{"compound": "monoclinic PtSnS2TeSe", "space_group": "No. 12", "system": "+2.4% uniaxial strain along [010], other dimensions held", "method": "HSE06+D3(BJ)", "calculated band gap Eg [eV]": 1.0}
{"compound": "tetragonal Hf4Sr3BaO12", "space_group": "No. 123", "system": "on the lattice of BaSr3Ti4O12", "method": "GW (G0W0 from r2SCAN)", "calculated band gap Eg [eV]": 5.8}
{"compound": "rhombohedral ScAg2NaCl6", "space_group": "No. 148", "system": "-1% uniaxial strain along [1-100]", "method": "DD-r2SCANH", "calculated band gap Eg [eV]": 6.0}
{"compound": "AlB2-type CrB2", "space_group": "P6/mmm", "system": "+1.5% shear strain between [1-100] and [11-20]", "measured": "unstrained CrB2 (P6/mmm): band gap 0 eV (a metal, no gap)", "method": "HISS", "calculated band gap Eg [eV]": 0.0}